Simulation summary

| Crystal | Symmetry | System | Functional | Remark | Result | experiment |
|---|---|---|---|---|---|---|
| (101) ordered TaW₀.₈Mo₀.₂ surface | P4/mmm, No. 123 | 12.6-Å-thick slab | rev-vdW-DF2 | - | workfunction 4.22 eV | - |
| palmierite-type Sr₃V₂O₈ | - | Na at the vanadium position (Na_V), substituted fraction x = 1/4 | r²SCAN | doubtful: two programs disagree under PBEsol | ΔE_sub 12.94 eV | - |
| NiSi | Pmmn, No. 59 | - | PBEsol | - | DOS within ~0.4 eV of EF 0.282 states/eV per atom | - |
| V11Ru | C2/m | Ta substituting for V (site 3 of 5), 1 in 22 | HSE06 | - | DOS within ~0.4 eV of EF 0.946 states/eV per atom | - |
| In₆N₄PAs | P3m1, No. 156 | O at the N position (O_N) (site 3 of 4), substituted fraction x = 1/12 | HSE06 | doubtful | total magnetic moment per cell 0.500 Bohr magnetons; largest single-site spin moment (m_max) 0.107 Bohr magnetons | - |
| (110) Gd₂AgZn surface | P4/mmm, No. 123 | 5.1-Å-thick slab | PBEsol | - | average nearest-neighbor distance 2.943 Å; height difference between the highest and lowest nuclei in the film 2.661 Å; minimum nearest-neighbour distance 2.938 Å | - |
| Ga₄TeSeS₂ | Pm, No. 6 | two-dimensional (2D) nanosheet, 2-layer-thick film | PET-OMat-S+D3(BJ) (machine-learned potential) | - | cleavage energy Ecl 0.28 J m⁻² | - |
| SrMo₆S₈ | R3̄, No. 148 | - | r²SCAN | doubtful: the cell's symmetry or starting geometry may have kept it from a lower structure | DOS within ~0.4 eV of EF 0.502 states/eV per atom | - |
| CoPtNi₂Si₅ | P3m1, No. 156 | - | r²SCAN | - | a-axis lattice constant 3.732 Å; unit-cell parameter c 9.921 Å; crystal density 7.103 g/cm3; average nearest-neighbor distance 2.297 Å; minimum nearest-neighbour distance 2.178 Å | - |
| Ti₂Pd₅ | P1̄, No. 2 | neutral vacancy on the Pd sublattice (V_Pd) (next to 8 Pd and 4 Ti), 28-atom supercell | HSE06 | - | DOS within ~0.4 eV of EF 0.509 states/eV per atom | - |
| Ir2AgPt3Ni2Al8 | Amm2 | - | vdW-DF2 | doubtful: it includes the strain energy of another functional's geometry | ΔE_mix vs. I4mm IrPt₂NiAl₄ and I4mm IrAg₂NiAl₄ 14.16 meV/atom | - |
| (112̄0) La₂Ni₂AsP surface | P6̄m2, No. 187 | 8.1-Å-thick slab | PBEsol | - | workfunction 3.39 eV | - |
| wurtzite InSb | P6₃mc, No. 186 | Cl at the Sb position (Cl_Sb), substituted fraction x = 1/24 | PBEsol | - | a-axis lattice constant 4.608 Å; unit-cell parameter c 7.556 Å; average nearest-neighbor distance at the 4-coordinate dopant site 2.872 Å; ΔV/V (per-atom volumes) 0.258 % | - |
| IrTe5 | C2/m | - | MS1 | doubtful: it includes the strain energy of another functional's geometry | formation energy -0.13 eV per atom | - |
| SnHgSe₂ | R3m, No. 160 | two-dimensional (2D) nanosheet, 2-layer-thick film | rVV10 | - | cleavage energy Ecl 0.41 J m⁻² | - |
| VSn2 | P6222 | - | r²SCAN | - | DOS within ~0.2 eV of EF 0.240 states/eV per atom; spin polarization P close to the Fermi level -88.64 %; largest single-site spin moment (m_max) 1.248 Bohr magnetons | - |
| CrGaF4 | C2/c | Ge substituting for Ga, 1 in 6 | r²SCAN | doubtful | computed widest band gap in the vicinity of the Fermi level 1.221 eV; computed occupied-unoccupied gap 0.000 eV | - |
| V₃S₄ | P6₃/m, No. 176 | - | r²SCAN | - | average volume per atom 16.5 Å³/atom | volume 16.99 Å³/atom (295 K, diffraction) |
| (100) tetragonal BaO₂ surface | - | 15.1-Å-thick slab | HSE12 | - | VBM depth below vacuum 4.66 eV | - |
| rutile WO2 | P42/mnm | - | r²SCAN | - | DOS within ~0.4 eV of EF 0.275 states/eV per atom | - |
| Zr₂TaSe₆ | R3̄, No. 148 | two-dimensional (2D) nanosheet, 1-layer | r2SCAN+D3(BJ) | - | cleavage energy Ecl 0.40 J m⁻² | - |
| BiSbTe₃ | R3m, No. 160 | - | HSE06 | - | computed Eg 0.58 eV | - |
| Zr₂TiVS₈ | P3̄m1, No. 164 | Cl at the S position (Cl_S) (site 1 of 4), substituted fraction x = 1/24 | rev-vdW-DF2 | doubtful: the moment doesn't fit the electron count, so bands are partly filled on this k-mesh | total magnetic moment per cell 3.629 Bohr magnetons; largest single-site spin moment (m_max) 1.113 Bohr magnetons | - |
| Ca₆ZnAl | C2/m, No. 12 | - | WC | - | DOS within ~0.4 eV of EF 0.833 states/eV per atom | - |